Simulation summary

NiPuO$_2$(OH)$_4$·2H$_2$O in I4 by r2SCAN+rVV10 → volume per atom 7.9 Å^3/atom
potassium sodium zirconium fluoride KNaZrF$_6$ in P4/nmm by r2SCAN meta-GGA → volume per atom 17.2 Å^3/atom
TiNBr (titanium nitride bromide) in Pca2$_1$ by r2SCAN+rVV10 → volume per atom 22.9 Å^3/atom; vs observed: TiNBr (Pmmn): volume 18.26 Å³/atom (diffraction)
potassium rhodium telluride KRhTe$_2$ in R3m by r2SCAN meta-GGA → volume per atom 28.3 Å^3/atom